DFT results

| Crystal | Space group | Method | Result | observed |
|---|---|---|---|---|
| orthorhombic CaHfO3 | Cmcm | DFT-HSE06 | computed least direct gap 4.88 eV | - |
| hexagonal BaAgSb | P63/mmc | DFT-HSE06 | computed least direct gap 1.01 eV; density 6.37 g/cm³ | - |
| tetragonal Sr2GaNbO6 | I4/m | DFT-HSE06 | computed least direct gap 5.06 eV; density 5.91 g/cm³; energy above competing phases -9 meV/atom | band gap 3.8 eV (powder, diffuse reflectance) |
| orthorhombic PbSnS3 | Pnma | DFT-HSE06 | computed least direct gap 1.64 eV | band gap 1.05 eV (orthorhombic) |